Simulation summary

Q: What does PBEsol give for gray antimony (Sb) (under an applied pressure of 3 GPa)?
A: The mean atomic volume is 28.2 A^3/atom.
In the lab, Sb (R-3m) at ambient pressure shows a volume of 29.96 Å³/atom (4 K, diffraction).

Q: What does GW (G0W0@PBE) give for zinc-blende SiGe (F-43m, #216) (under an applied pressure of 6 GPa)?
A: The calculated band gap is 0.91 eV.
When Si0.5Ge0.5 (alloy, amorphous) is measured, the optical gap is 1.45 eV (film, hydrogenated a-Si,Ge:H, about 50 at.% Ge, glow discharge, Tauc plot).

Task: estimate the PBEsol result for ScInGa2O6 (P-3m1, #164) (remark: without LO-TO splitting).
Answer: maximum zone-center phonon frequency (no LO-TO splitting) 664 cm⁻¹

Task: estimate the HSE06@PBE result for SnSiO4 (P-3m1, #164).
Answer: calculated direct gap Eg,dir 3.690 eV